crystal, space group, case, expt., functional, calculated Eg [eV]
Li₄F₃ (lithium fluoride), "P4/nmm, no. 129", -, -, hybrid DFT (HSE06), 0.00
ThOTe, P4/nmm, -, "optical gap = 1.45 eV (at an unstated temperature, by optical absorption, on a single crystal)", hybrid DFT (HSE06), 1.42
VMnFe₄Si₂ (vanadium manganese iron silicide), "R3̄m, no. 166", -, -, DFT (r2SCAN), 0.00
Ag2HgSnSeS3, Cm, -, -, hybrid DFT (HSE06), 0.83
RuW₁₇Se₃₆ (ruthenium tungsten selenide), "Amm2, no. 38", spin-restricted, -, HSE06+D3, 0.13
Zn₈Ti₇TcN₁₆ (zinc titanium technetium nitride), "P1, no. 1", -, -, DFT (r2SCAN), 0.26
PaSbO₅, "Pmma, no. 51", -, -, hybrid DFT (HSE06), 2.44
chromium(II) orthosilicate, "Fddd, no. 70", -, -, hybrid DFT (HSE06), 4.11